First-principles data

Li3Ni2Si2 [R-3m] by r²SCAN => average volume per atom 11.8 Å3/atom
C2TaV [R-3m] by r²SCAN+rVV10 => magnetization M 0.00 μ_B/atom
Al2ILa2 [P6_3/mmc] by r²SCAN => G 35 GPa, E-modulus 85 GPa
BaY2F8 [C2/m] by HSE => calculated direct band gap 9.60 eV, ρ_calc 4.99 g cm⁻³, E_hull (compound itself excluded from the hull) -12 meV per atom; vs experiment: density = 4.97 g/cm³ (monoclinic, single crystal)
B2Bi2Ca5Rh9 [P-6m2] by r²SCAN => magnetization M 0.00 μ_B/atom
Ba2O6TiZr [Fm-3m] by r²SCANh => average volume per atom 13.6 Å3/atom
NaScF4 (sodium scandium tetrafluoride) [P2/c] by r²SCAN => ρ_calc 2.95 g cm⁻³, cohesive energy per atom 5.28 eV atom⁻¹
FeZn [P4/mmm] by GGA-PBE => ρ_calc 7.94 g cm⁻³, E_hull (compound itself excluded from the hull) 21 meV per atom, cohesive energy per atom 3.01 eV atom⁻¹, DOS(E_F) 0.40 per eV per atom
Cl7SSb [P-1] by r²SCAN+D4 => ρ_calc 2.59 g cm⁻³
O12Pb3Tc4 [P4/mmm] by r²SCAN => average volume per atom 12.8 Å3/atom
Ga2Sm [P6/mmm] by GGA-PBEsol => ΔE(f → empty bands) in the Hubbard-I limit 5.4 eV
La2RuSbSe [P4/nmm] by GGA-PBE => formation energy per atom -1.19 eV atom⁻¹
Li5GaO4 (pentalithium gallate) [Pmmn] by HSE => calculated direct band gap 5.77 eV
Cs3AlF6 (cesium hexafluoroaluminate) [R-3] by DD-r²SCANH with spin-orbit coupling => calculated band gap E_g 11.84 eV
AgSbSe2 [Fd-3m] by r²SCAN+rVV10 => ρ_calc 6.86 g cm⁻³, E_hull (compound itself excluded from the hull) 12 meV per atom, cohesive energy per atom 3.06 eV atom⁻¹; vs experiment: AgSbSe2 (halite, Fm-3m): density = 6.6 g/cm³
Na2TeI6 [P-31m] by r²SCAN+rVV10 => ρ_calc 4.41 g cm⁻³, cohesive energy per atom 2.22 eV atom⁻¹
CoFeH2O4 [Pm] by r²SCAN+rVV10 => ρ_calc 4.45 g cm⁻³, E_hull (compound itself excluded from the hull) 60 meV per atom, cohesive energy per atom 4.57 eV atom⁻¹
GaIrMg [I4mm] by r²SCAN => magnetization M 0.00 μ_B/atom
Sr2Zn2ZrN4 [R-3m] by r²SCAN => ρ_calc 6.05 g cm⁻³, E_hull (compound itself excluded from the hull) 21 meV per atom, cohesive energy per atom 4.40 eV atom⁻¹
Ni3Si4Zr2 [Cmce] by r²SCAN => formation energy per atom -0.81 eV atom⁻¹
FeSbO4 (iron antimonate) [I4_1md] by r²SCANh => maximum local moment m_max 3.99 Bohr magnetons, magnetization 0.00 T, magnetic energy difference ΔE = E_other − E_FM (lowest-energy other order) -108 meV per magnetic atom
alpha-uranium disilicide by r²SCAN => formation energy per atom -0.42 eV atom⁻¹; vs experiment: formation enthalpy = -131 kJ/mol (direct-reaction calorimetry)
Y2Se3 (yttrium(III) selenide) [Immm] by r²SCAN+rVV10 => average volume per atom 28.9 Å3/atom
BaCaSi [Pnma] by GGA-PBE => ρ_calc 3.44 g cm⁻³, E_hull (compound itself excluded from the hull) -32 meV per atom, cohesive energy per atom 3.22 eV atom⁻¹
BrCl2Rb [R-3m] by r²SCAN => formation energy per atom -1.22 eV atom⁻¹; vs experiment: BrCl2Rb (phase not stated): formation enthalpy = -116.2 kcal/mol (298 K)
MgZn4Te5 [I-4] by HSE => calculated band gap E_g 2.50 eV
CuMgNaTe2 [R3m] by r²SCAN => formation energy per atom -0.76 eV atom⁻¹
Ti2AsTe2 [R-3m] by GGA-PBE => ρ_calc 5.86 g cm⁻³, E_hull (compound itself excluded from the hull) -9 meV per atom, cohesive energy per atom 4.47 eV atom⁻¹, DOS(E_F) 0.51 per eV per atom
EuMg2 [P6/mmm] by GGA-PBE => bulk elastic modulus 24 GPa
CdCsSb [P4/nmm] by HSEsol => formation energy per atom -0.48 eV atom⁻¹
Al3Pt2Sr [P6/mmm] by r²SCAN => ρ_calc 8.22 g cm⁻³, E_hull (compound itself excluded from the hull) 128 meV per atom, cohesive energy per atom 4.87 eV atom⁻¹, DOS(E_F) 0.59 per eV per atom
GaHfPt [P6_3/mmc] by r²SCAN => formation energy per atom -0.95 eV atom⁻¹